Simulation summary

r2SCAN meta-GGA run on hexagonal NaAcSbH (P-6m2), +1% uniaxial strain along [0001] (remark: without LO-TO splitting) finished: highest optical phonon frequency at Γ = 822 cm⁻¹
SevenNet-0+D3(BJ) (machine-learned potential) run on rhombohedral CsNdO2 (R-3m), at 4 GPa (remark: without LO-TO splitting) finished: highest optical phonon frequency at Γ = 436 cm⁻¹
DFT (PBEsol) run on ZnO, -1.2% biaxial strain in the (10-10) plane (remark: without LO-TO splitting) finished: highest optical phonon frequency at Γ = 535 cm⁻¹; vs measured: ZnO (P63mc): highest zone-centre phonon 552 cm⁻¹ (the silent B1 mode, at 10 K, by inelastic neutron scattering, on a single crystal)
r2SCAN meta-GGA run on trigonal LaInSi2 (P-3m1), -3% biaxial strain in the (11-20) plane (remark: without LO-TO splitting) finished: highest optical phonon frequency at Γ = 325 cm⁻¹